First-principles data

tantalum molybdenum nitride (TaMoN) (P4/nmm), (1 0 0) surface plane, 4.6 Å film | r2SCAN meta-GGA | work function 4.12 eV
lithium thallium germanide (LiTlGe) (P63mc), (10-10) surface plane, 15.6 Å film | DFT (PBEsol) | work function 4.05 eV
dinickel boride(1 0 1) surface (I4/mcm), 8.0 Å film | DFT (PBE) | work function 4.85 eV
collapsed tetragonal Ca122(1 0 1) surface (I4/mmm), 7.3 Å film | DFT (PBE) (remark: doubtful) | work function 4.56 eV; vs observed: CaFe2As2 (122-type iron arsenide, I4/mmm): work function = 2.7 eV ((001) face, photoemission spectroscopy)
BaMnCoAs2 (I-4m2), (100) surface, 4.0 Å film | DFT (PBE) | work function 3.95 eV
WC-type NbN (P-6m2), (11-20) surface, 4.4 Å film | DFT (PBE) | work function 3.76 eV; vs observed: NbN (phase not stated): work function = 3.92 eV
tungsten molybdenum silicide (WMoSi4) (C2/m), (1 0 0) surface plane, 11.7 Å film | DFT (PBE) | work function 4.53 eV
Pd-Ni compound PdNi, (100)-oriented film, about 13 Å thick ({111} on the underlying cubic axes), with Au for the outermost Pd | DFT (PBE) | work function 5.20 eV
InAl2AsSb2(1 0 0) surface (I-4m2), 6.4 Å film | DFT-LDA | work function 4.89 eV
indium(III) nitride, (110)-oriented film, about 8 Å thick | DFT (PBE) | work function 4.46 eV
Nb (Im-3m), (001) surface, 13.2 Å film | rev-vdW-DF2 | work function 3.75 eV; vs observed: work function = 4.02 eV (bcc, single crystal, (001) face)
tungsten arsenide (WAs) (P63mc), (10-10) surface plane, 5.2 Å film | DFT (PBE) | work function 4.73 eV
fcc aluminum(1 1 0) surface, 7.1 Å film | DFT (PBEsol) | work function 4.02 eV; vs observed: work function = 4.28 eV (fcc, (110) face)
cobalt platinum nickel silicide (CoPtNi2Si4) (P21/m), (1 0 0) surface plane, 7.7 Å film | DFT (PBE) | work function 5.15 eV
iron(0 0 1) surface (Fm-3m), 13.6 Å film | DFT (PBE) (remark: doubtful) | work function 4.54 eV; vs observed: Fe (Im-3m): work function = 4.67 eV ((001) face)
Co-Cu-Al compound CoCuAl (I4mm), (1 0 0) surface plane, 7.2 Å film | DFT (PBE) | work function 4.32 eV